Computed values

compound  space group  system  expt.  theory  remark  result
sodium arsenide (Na$_{3}$As)  P6$_{3}$/mmc, hexagonal  neutral $\mathrm{H_{i}}$ center, 24-site supercell  -  PBEsol  doubtful: the moment doesn't fit the electron count, so bands are partly filled on this k-mesh  M$_{tot}$ per cell 0.558 μB; maximum local spin moment 0.038 μB
BN  Fmm2  neutral H interstitial, under +0.75% of biaxial strain in the (010) plane, 24-atom cell  -  MS2  doubtful: the moment doesn't fit the electron count, so bands are partly filled on this k-mesh  M$_{tot}$ per cell 0.642 μB; maximum local spin moment 0.022 μB
cubic boron arsenide  F-43m, cubic  -  band gap = 1.82 eV (cubic (zinc blende), single crystal, 300 K, UV-visible absorption)  r2SCAN  -  computed energy gap 1.37 eV
PtAsBr  P3m1, trigonal  ultrathin sheet, 1L nanosheet  -  PBE+D3(BJ)  -  ⟨d$_{NN}$⟩ 2.547 angstrom; z$_{max}$ − z$_{min}$ of the atomic positions 3.074 angstrom; lattice constant a 3.590 angstrom
(100) beta-tin-type indium antimonide surface  I-4m2, tetragonal  t$_{film}$ = 8.7 Å  -  PBE  -  DOS near E$_{F}$ (about ±0.2 eV) 0.542 states/eV per atom
Co3S4  Fd-3m  Se substituting for S, 12.5% Se  -  r2SCAN  -  DOS near E$_{F}$ (about ±0.4 eV) 0.642 states/eV per atom
RuWO$_{5}$  Pm, monoclinic  -  -  PBE  -  V/N 13.2 Å³ per atom
PdNi$_{2}$  I4/mmm, tetragonal  -  -  MEAM (force field)  -  lowest optical phonon frequency at Γ (imaginary shown as negative) 145.2 cm^-1
ordered Mg$_{0.2}$Zn$_{0.8}$O  Imm2, orthorhombic  -  -  MACE-MPA-0 (machine-learned potential)  -  polycrystalline shear modulus in the Voigt-Reuss-Hill approximation 42.64 GPa; isotropic Young's modulus in the Voigt–Reuss–Hill (VRH) scheme 115.0 GPa; Poisson's ratio ν$_{H}$ in the Hill approximation 0.349; speed of sound (longitudinal, polycrystalline) 6.119 km/s; transverse wave speed c$_{T}$ in a polycrystalline solid 2.947 km/s; Debye characteristic temperature from elastic data 426.4 K
(110) zincblende copper(I) chloride surface  F-43m, cubic  t$_{film}$ = 11.2 Å  -  PBEsol  -  surface formation energy -0.11 J/m2
TaTiSe4  P-6m2  neutral Ti interstitial, 24-atom cell, from the pure elements  -  PBE+D3(BJ)  -  energy of formation -2.53 eV
PdCo$_{3}$Si$_{8}$  Cmmm, orthorhombic  neutral $\mathrm{N_{i}}$ center, 24-site supercell  -  PBE  -  DOS near E$_{F}$ (about ±0.4 eV) 0.240 states/eV per atom